Calculations on the Al4AsSb3/GaSb heterostructure with a cation-first interface and +0.9% strain in GaSb with HSE06 with PBE spin-orbit shift and PBE potential alignment (remark: positive if it keeps its carrier in the second material) yield an offset between the valence band maxima of 0.473 eV and an offset between the conduction band minima of 0.0994 eV.
With r2SCAN+rVV10, we obtain for Mg2EuSb2 (P-3m1, trigonal) a density ρ of 5.07 g/cm3, an energy above the convex hull of competing phases of -117 meV atom⁻¹ and a cohesive energy per atom of 3.23 eV/atom.
With our DFT code (PBE), we obtain for −1%-strained Pt(111) with a subsurface Ir monolayer a min. ΔEex with the 2nd layer of 0.29 eV, a η(ORR) of 0.755 V, a HER overpotential of 0.25 V and an electrode potential for dissolution of 1.36 V.
With r2SCAN+rVV10, we obtain for the (110) surface of InAc (Pm-3m, cubic) an E_vac − EF of 3.19 eV.
Calculations on NbLaN2 (R-3m, rhombohedral) with r2SCAN yield a density ρ of 7.97 g/cm3, a cohesive energy per atom of 6.34 eV/atom and a total density of states (TDOS) at EF of 0.449 per eV per atom.
Calculations on Al5Ge2O24As5 (P1, triclinic) with r2SCAN yield a net magnetization of 0.00 μB per atom.
Calculations on Ge, doped with 10^20.25 cm⁻³ Ga, grown at 900 °C with VASP (PBEsol with hybrid band edges) (remark: in holes, at the solubility limit) yield a log10 of the maximum achievable doping in cm⁻³ of 20.67.
With VASP (PBEsol with hybrid band edges), we obtain for arsenic-doped ZnTe with a dopant concentration of 10^20.2 cm⁻³, annealed at 500 °C after growth at 1000 °C, an anion share of 0.23 and a hydrogen partial pressure of 10^−1 bar a log₁₀ of the free-hole density nh in cm⁻³ of 20.02, a log₁₀ solid solubility (cm⁻³) of 19.56 and a dopant chemical potential relative to saturation of 0.298 eV.
Calculations on TlCu4Ga3Cl16 (C222) with PBE0 yield a calculated electronic band gap of 3.06 eV.
Calculations on an interstitial H atom in HfCu2I6 (C2, monoclinic) with r2SCAN+rVV10, against HSE06's band edges yield a donor ionisation energy (EC − ED) of 1.10 eV, an interstitial hydrogen acceptor energy EA − EV of 1.45 eV and a deepest defect energy level (above the VBM or below the CBM, whichever is closer) of 0.88 eV.
Calculations on Sn2EuSb2 (P-3m1, trigonal) with r2SCAN+rVV10 yield a calculated electronic band gap of 0.00 eV.
With r2SCAN+rVV10, we obtain for ThCaSi2 (Pmmn, orthorhombic) a net magnetization of 0.00 μB per atom.
Calculations on the (0001) surface of Bi2Pd3Cs (R-3m, rhombohedral) (differently terminated) with r2SCAN+rVV10 yield a surface energy γ of 0.44 J/m².
With HSE06, we obtain for KLuS2 (R-3m) a calculated electronic band gap of 3.32 eV. Experimentally, it has an optical gap of 4.03 eV (at room temperature, by photoluminescence excitation, on Eu-doped single-crystalline platelets).
With the study of a defect (r2SCAN, against HSE06's band edges), we obtain for N at the O position in B4CO4 (I-4, tetragonal) a defect formation energy (DFE) with EF at the center of the band gap, under defect-favoring growth conditions of 1.11 eV.
With PBE, we obtain for the (110) surface of antiperovskite InSc3N (Pm-3m, cubic) an E_vac − EF of 2.74 eV.
Calculations on ThNCl (thorium nitride chloride) (R-3m, rhombohedral) with r2SCAN+rVV10 yield a net magnetization of 0.00 μB per atom.
Calculations on Li2SrCaH6 (Fm-3m) with r2SCAN yield a net magnetization of 0.00 μB per atom.
Calculations on AgNi8Ca3 (Cm, monoclinic) with r2SCAN yield an atomic volume of 14.9 Å³ per atom.
Calculations on beryllium-doped GaAs with a dopant concentration of 10^20.55 cm⁻³, annealed at 550 °C after growth at 950 °C, an anion share of 0.75 and a hydrogen partial pressure of 10^−1 bar with VASP (PBEsol with hybrid band edges) (remark: in holes, at the solubility limit) yield a log10 of the maximum achievable doping in cm⁻³ of 20.27.
Calculations on MgLiI3 (P-31m, trigonal) with r2SCAN yield a r2SCAN high-frequency relative permittivity of 3.61.
Calculations on Zn26PbOS26 (P1, triclinic) with r2SCAN yield a net magnetization of 0.00 μB per atom.
With r2SCAN, we obtain for TlAuPd2Ra2 (Cm, monoclinic) a density ρ of 10.18 g/cm3, a cohesive energy per atom of 3.27 eV/atom and a total density of states (TDOS) at EF of 0.584 per eV per atom.
Calculations on the (100) surface of BiLa4 (I4/m, tetragonal) with r2SCAN+rVV10 (remark: perhaps lowered by a distortion) yield a surface energy γ of 0.83 J/m².
With r2SCAN, we obtain for AcTlSi (Imma) an atomic volume of 28.3 Å³ per atom.
With r2SCAN+rVV10, we obtain for the (010) surface of Hg2GeO4 (C2/c) a semilocal ionization energy of 7.31 eV and an electron affinity at the semilocal level of 5.71 eV.
Calculations on La2MgGe2 (P4/mbm) with r2SCAN yield a density ρ of 5.68 g/cm3, an energy above the convex hull of competing phases of -24 meV atom⁻¹, a cohesive energy per atom of 4.32 eV/atom and a total density of states (TDOS) at EF of 0.34 per eV per atom.
Calculations on NiDy2BaO5 (Immm, orthorhombic) with r2SCAN yield a formation energy per atom of -3.09 eV/atom.
With r2SCAN, we obtain for Sr3H10B2F2 (P21/c, monoclinic) a net magnetization of 0.00 μB per atom.
Calculations on YAgK2Br6 (P21/c, monoclinic) with r2SCAN+rVV10 yield a formation energy per atom of -1.76 eV/atom.
Calculations on Na2SnO2 (sodium stannite) (C2/m, monoclinic) with r2SCAN yield a r2SCAN high-frequency relative permittivity of 4.09.
With PBE, we obtain for fcc scandium an atomic volume of 24.6 Å³ per atom. When it is measured, the volume is 23.41 Å³/atom (diffraction).